First-principles data

formula & symmetry & case & theory & remark & volume per atom [Å³/atom] & measured \\
\hline
strontium cadmium copper oxide (SrCdCu4O6) & Pmm2, No. 25 & - & DFT-PBEsol & - & 12.4 & - \\
ThCr2Si2-type Co2Si2Sr & - & - & DFT-HSE06 & - & 16.3 & - \\
CFeN2 & P-6m2, No. 187 & - & DFT-r2SCAN & - & 10.3 & CFeN2 (P63/mmc): volume 10.87 Å³/atom (293 K, diffraction) \\
silver tin telluride (AgSn2Te3) & Immm, No. 71 & uniaxial [010] strain of +2% & HSE03 & - & 29.4 & - \\
Sc-Ru-Au compound Sc3Ru2Au & Cmmm, No. 65 & - & DFT-r2SCAN & - & 17.1 & - \\
ruthenium boride (RuB) & P-6m2, No. 187 & +2% (10-10) biaxial strain & SG4 & - & 10.2 & - \\
lanthanum yttrium oxide (LaYO3) & P3m1, No. 156 & superlattice with 3/3 periodicity & DFT-PBEsol & - & 14.6 & - \\
CaO3SSr3 & Pm-3m, No. 221 & - & DFT-r2SCAN & - & 19.6 & - \\
MgTaZn & P4/nmm & - & r2SCAN+SOC & - & 17.4 & - \\
gamma-AlTi & - & - & HISS & - & 15.9 & - \\
Y-Co-Ga compound Y3Co2Ga & P4/mmm, No. 123 & - & HSE03 & - & 21.5 & - \\
tetragonal LaOF & P4/nmm & - & SevenNet-l3i5+D3(BJ) (machine-learned potential) & - & 16.0 & volume 16.32 Å³/atom (diffraction) \\
Sr-Pt-Rh compound Sr2PtRh3 & R-3m, No. 166 & - & OFR2 & - & 18.8 & - \\
BIn3N3P & P3m1, No. 156 & -1% (11-20) biaxial strain & AM05 & - & 14.5 & - \\
lead cadmium selenide (PbCd3Se4) & I-42m, No. 121 & - & SevenNet-0+D3(BJ) (machine-learned potential) & - & 31.0 & - \\
AsCo2S2Sb & P2_1, No. 4 & - & r2SCAN+rVV10 & - & 15.3 & - \\
YPdGa6 & P4/mmm & - & DFT-r2SCAN & - & 18.3 & - \\
ordered InP0.5As0.5 & P3m1, No. 156 & -2.4% (0001) biaxial strain & OFR2 & - & 25.8 & - \\
gold indium tin antimonide (Au2InSnSb2) & R3m, No. 160 & - & HISS & doubtful: it relaxed to a cell whose proportions differ from the given one's by over 8% & 25.6 & - \\
V-W-In compound V2WIn & P4/mmm, No. 123 & - & PET-OMat-S (machine-learned potential) & - & 16.1 & - \\
W3Mo5 & P-4m2 & - & DFT-PBEsol & - & 15.5 & - \\
Cu-Ni-Sn compound Cu3Ni3Sn2 & Fmmm, No. 69 & +1.5% (100) biaxial strain & DFT-HSE06 & - & 13.4 & - \\
Ga4P4SZn & R3m, No. 160 & - & DFT-PBEsol & - & 20.0 & - \\
chalcopyrite BCuS2 & - & +2.25% (100) biaxial strain & PET-OMAD-S (machine-learned potential) & - & 14.1 & - \\
indium arsenide (InAs) & P4/nmm, No. 129 & - & rev-vdW-DF2 & - & 24.8 & InAs (F-43m): volume 27.79 Å³/atom (diffraction) \\
Sn2CSi5 & Cmm2 & - & DFT (LDA) & - & 19.6 & - \\
CO2 & R-3m & at 1.5 GPa & rVV10 & - & 12.6 & CO2 (Pa-3) at ambient pressure: volume 14.82 Å³/atom (150 K, diffraction) \\
Zr2FeIn & P4/mmm & - & PET-OMat-S (machine-learned potential) & - & 19.4 & - \\
strontium magnesium nitride (SrMg2N2) & P-3m1, No. 164 & - & PET-OMat-S (machine-learned potential) & - & 14.7 & - \\
zirconium manganese oxide (Zr3MnO) & Pm-3m, No. 221 & uniaxial [110] strain of -3% & DFT-PBEsol & - & 16.6 & - \\
O4SiTi & Cmmm, No. 65 & - & DFT-PBEsol & - & 9.1 & - \\
strontium phosphide (SrP3) & C2/m, No. 12 & - & N12 & - & 21.5 & - \\